## hexagonal TbInO3 (P63cm)
HSE06+D3 results
E_f: -2.74 eV per atom

## Sn2P2Se6 (P21/c)
r2SCAN results
E_f: -0.28 eV per atom

## otavite (CdCO3) (R-3c)
RPBE, Reuss's bound, as under hydrostatic pressure results
K_0: 72 GPa
experiment: bulk modulus 97 GPa

## Gd3Ga5O12 (Ia-3d)
vdW-DF3-opt2 results
isotropic modulus of rigidity: 79.7 GPa
Young's modulus of a randomly oriented polycrystal: 205 GPa
isotropic transverse contraction ratio: 0.288
elastic stiffness coefficient c11: 263 GPa
elastic stiffness coefficient c12: 111 GPa
elastic stiffness coefficient c13: 111 GPa
experiment: shear modulus 88.41 GPa (garnet, single crystal, 293 K, Hill average of single-crystal constants, adiabatic, ultrasonic pulse), Young's modulus 225 GPa (single crystal, undoped), Poisson's ratio 0.28 (garnet, single crystal, average from measured elastic constants, Brillouin scattering), C11 287 GPa (garnet), C12 114.9 GPa (garnet, single crystal, 293 K, sample labelled [110])

## B1 MgO, geometry optimized with r2SCAN
LC-ωPBE results
theoretical lowest direct bandgap: 12.21 eV
experiment: band gap 7.8 eV (magnesia)

## monoclinic LaNbO4
r2SCAN0 results
volume per atom: 13.8 A^3/atom
experiment: volume 13.85 Å³/atom (diffraction)

## rock salt EuS (Fm-3m)
BLYP results
longitudinal sound speed c_l: 4.03 km s⁻¹
transverse elastic wave velocity: 2.49 km s⁻¹
Debye characteristic temperature: 271 K
experiment: Debye temperature 276 K (NaCl type, from elastic constants)

## beta-Ti3Au (Pm-3n)
optB88-vdW results
net magnetization: 0.00 μB per atom

## K3GdF6 (P21/c)
PBE0 results
E_f: -3.42 eV per atom

## Zn2In2S5 (R3m)
PBE0 results
lattice constant a: 3.893 Å
length of lattice vector c: 45.729 Å
experiment: a = 3.85, c = 46.27 Å (IIIa, 300 K)

## α-Sb2O3
optB86b-vdW results
E_f: -1.39 eV per atom
experiment: formation enthalpy -1.445 eV/atom (II, octahedral, 298 K)

## calcite-type CoCO3
PBEsol, Reuss's bound, as under hydrostatic pressure results
K_0: 123 GPa
experiment: bulk modulus 125 GPa (calcite structure, powder, 300 K, high-pressure energy-dispersive XRD)